First-principles data

In experiments on YZn (Pm-3m), the C11 is 94 GPa and the C12 is 46.5 GPa (single crystal, single-crystal measurement). PBE predicts that B2 YZn [Pm-3m] has a density of states within about 0.2 eV of the Fermi level of 1.135 states/eV per atom, a mean Fermi velocity of 3.025 10⁵ m/s, a shear modulus (Hill average) of 33.44 GPa, a Young's modulus (Hill average) of 84.81 GPa, an elastic constant C11 of 91.00 GPa and an elastic constant C12 of 45.90 GPa.
WC predicts that CSi3 [P3m1] has a density of states within about 0.2 eV of the Fermi level of 0.232 states/eV per atom and a mean Fermi velocity of 5.622 10⁵ m/s.
PBE+D3(BJ) gives AlLiGe [I4_1md] a density of states within about 0.2 eV of the Fermi level of 0.346 states/eV per atom.
rSCAN gives L12 TiPd3 [Pm-3m] (remark: doubtful) a density of states within about 0.2 eV of the Fermi level of 0.332 states/eV per atom.
PBE gives Ga3Nb [I4/mmm] (cell parameters taken from NbAl3) a density of states within about 0.2 eV of the Fermi level of 0.162 states/eV per atom and a mean Fermi velocity of 3.337 10⁵ m/s.
rev-vdW-DF2 gives B1 TiC a density of states within about 0.2 eV of the Fermi level of 0.150 states/eV per atom, a mean Fermi velocity of 5.629 10⁵ m/s, a Drude plasma energy (mean over directions) of 3.528 eV and a resistivity times mean free path, ρλ (mean over directions) of 23.97 10⁻¹⁶ Ω m².
r2SCAN predicts that CsCl-type YMg (+0.8% axial strain in the [110] direction) has a density of states within about 0.2 eV of the Fermi level of 1.120 states/eV per atom, a mean Fermi velocity of 3.415 10⁵ m/s, an energy relative to the unstrained cell of 0.354 meV/atom and a uniaxial stress, positive in tension of 0.529 GPa.
PBE gives fluorite-type Ga2Pt a density of states within about 0.2 eV of the Fermi level of 0.377 states/eV per atom and a mean Fermi velocity of 10.65 10⁵ m/s.